Calculated properties

| Crystal | Symmetry | Case | Method | Remark | Result | experiment |
|---|---|---|---|---|---|---|
| calcium rhodium oxide CaRh₂O₄ | Fd3̄m | - | r2SCAN | - | magnetization M 0.0 μB/atom | - |
| Y5Ni2Bi | I4/mcm | - | r2SCAN | - | spin polarization of the current (negative for minority spin) 0.00 %; ħω_p (minimum over directions) 1.76 eV; free-carrier plasma frequency along the direction where it is highest 1.97 eV; ρ_0λ 32.0 10⁻¹⁶ Ω m²; best-axis ρλ product 30.7 10⁻¹⁶ Ω m²; product of bulk resistivity and mean free path along the least favourable axis 32.7 10⁻¹⁶ Ω m² | - |
| Li₆Zn₂In₄Ga₈Se₁₂S₅ | P3m1 | - | r2SCAN+rVV10 | - | volume 23 Å³/atom | - |
| La₃Ge₆N₁₁ | P4bm | - | r2SCAN | - | mass density 5.89 g cm⁻³; energy above the lowest-energy combination of other phases -31 meV per atom; E_coh 5.09 eV atom⁻¹ | - |
| Hg₂AsO₃ | P3̄1m | - | r2SCAN with independent particles and HSE06's gap, where absorption reaches 1 per μm | by direct transitions alone, 0.55 eV above the indirect gap | E(α = 1 μm⁻¹) 1.91 eV | - |
| potassium aluminum oxide KAlO₂ | Pna2₁ | (0 1 0) face | r2SCAN+rVV10 | - | E_surf 1.5 J/m² | - |
| SiP | Pm | - | r2SCAN | - | volume 22 Å³/atom | SiP (Cmc21): volume = 20.64 Å³/atom (293 K, diffraction) |
| CaRh2P2 | I4/mmm | - | revTPSS | - | magnetization M 0.0 μB/atom | - |